Formula; Symmetry; System; Method; Remark; Result; lab value
PtNiAl2; No. 225; -; LDA; without LO-TO splitting; highest phonon wavenumber at q = 0 (without LO–TO splitting) 339 cm-1; -
Sn3Ge12Pb; No. 156; +1% uniaxial strain along [11-20], other dimensions held; WC; -; computed band gap E_g 0.0 eV; -
C6FI2N3O6; C2; +2% uniaxial strain along [001]; HSE06+D3; -; "cell parameter a 10.90 Å; unit-cell edge length b 8.742 Å; lattice parameter c 6.506 Å; theoretical density 2.599 g/cm³; mean nearest-neighbor separation 1.372 Å; shortest center-to-vertex distance in the F coordination polyhedron 1.315 Å"; -
L10-ordered PdFe; -; -; GAM; not the ground state; net spin moment 0.0 μ_B/atom; Fe0.5Pd0.5 (alloy, Fm-3m): saturation moment per atom = 1.586 μB
Sr3Al2O6; No. 139; +2.4% biaxial strain in the (100) plane; rigid-ion Morse (force field); -; "energy difference ΔE with respect to the unstrained lattice 3.806 meV atom⁻¹; average in-plane normal stress (+ tensile, − compressive) 1.847 GPa"; -
KZn4As3; No. 123; -; PET-OMat-S (machine-learned potential); -; mean atomic volume 23 Å³/atom; -
PbH3Br; Cmc21; -; r²SCAN+D3(BJ); -; electron effective mass 0.37 m_0; -
Be3ZnTe3S; No. 44; Cm order with 42% unlike pairs; HSE12; -; electron effective mass 0.33 m_0; -
PdNi3GeSi3; No. 146; -1% uniaxial strain along [11-20]; r2SCAN; -; "density of states N(E) averaged over approximately E_F ± 0.2 eV 0.339 states/eV per atom; energy difference ΔE with respect to the unstrained lattice 0.427 meV atom⁻¹; uniaxial stress (tension positive) -1.100 GPa"; -
Y4HfSi3O14; No. 166; -; r2SCAN; -; formation energy from the elements -3.5 eV/atom; -
ScAuS2; R-3m; -; HSE06; -; computed band gap E_g 1.9 eV; -
TiNi2Si3; No. 160; -; r2SCAN; -; mean atomic volume 14 Å³/atom; -
Ca2CdAsSb; No. 36; -; PBEsol; -; computed band gap E_g 0.7 eV; -
Pb4Cd2TeSSe4; No. 5; -; HSE06; -; "cell parameter a 7.473 Å; unit-cell edge length b 12.80 Å; lattice parameter c 7.454 Å; theoretical density 7.613 g/cm³; mean nearest-neighbor separation 2.874 Å; β (conventional cell) 110.6 degrees"; -
ZrHf4Co; No. 123; +2.4% uniaxial strain along [001]; PBEsol+DMFT; -; "long-time d-shell moment in the paramagnet (maximum over sites) 0.459 Bohr magnetons; highest instantaneous on-site magnetic moment of the d electrons 1.480 Bohr magnetons; QP mass enhancement 1.238"; -
CaLaAg; No. 107; -; PBEsol; -; compression modulus 33 GPa; -
Al6Si5; R-3c; -; r2SCAN; -; electron effective mass 0.25 m_0; -
TaCo; No. 221; -1% biaxial strain in the (001) plane; HSE06; "not the ground state; doubtful"; "energy difference ΔE with respect to the unstrained lattice 3.188 meV atom⁻¹; average in-plane normal stress (+ tensile, − compressive) -3.493 GPa"; -
CaInAlF6; No. 149; -; MS2; doubtful: it includes the strain energy of another functional's geometry; formation energy from the elements -3.2 eV/atom; -
BaAg2GeS3Se; P21; -; r²SCAN+D3(BJ); -; computed smallest valence-to-conduction band gap at the same k-point 0.973 eV; -
C6H14N4O4Se2; P-1; -; r²SCAN+D3(BJ); -; computed band gap E_g 2.4 eV; -
Na4MgSi2Se6; No. 5; -; LDA; -; computed smallest valence-to-conduction band gap at the same k-point 2.730 eV; band gap = 2.85 eV (UV-vis-NIR diffuse reflectance)
NbMnNi2; No. 139; -; PBEsol; -; computed band gap E_g 0.0 eV; -
Si3CoPt4; No. 12; -; PET-OMat-S (machine-learned potential); without LO-TO splitting; highest phonon wavenumber at q = 0 (without LO–TO splitting) 449 cm-1; -
CuAuSn; No. 139; -; MACE-MPA-0 (machine-learned potential); -; formation energy from the elements -0.1 eV/atom; -
orthorhombic SiS2; No. 72; +1% uniaxial strain along [001]; r²SCAN+D3(BJ); -; "energy difference ΔE with respect to the unstrained lattice 0.940 meV atom⁻¹; uniaxial stress (tension positive) 1.332 GPa"; -
NaAuTeSe2; No. 15; -; PBEsol; -; average distance from the Na site to its 9 nearest neighbors 3.335 Å; -
ZrNbGaC; No. 156; -; PBEsol; -; mean atomic volume 15 Å³/atom; -
Ru5Si3; No. 65; -; PET-OMat-S (machine-learned potential); -; formation energy from the elements -0.3 eV/atom; -
Pt16BiAs; C2/m; -; PET-OMat-S (machine-learned potential); without LO-TO splitting; highest phonon wavenumber at q = 0 (without LO–TO splitting) 171 cm-1; -
LiScO2; No. 166; -; RPA@r²SCAN; -; formation energy from the elements -3.1 eV/atom; -
HfTa2VC3; No. 160; +1% biaxial strain in the (0001) plane; r2SCAN; -; mean atomic volume 12 Å³/atom; -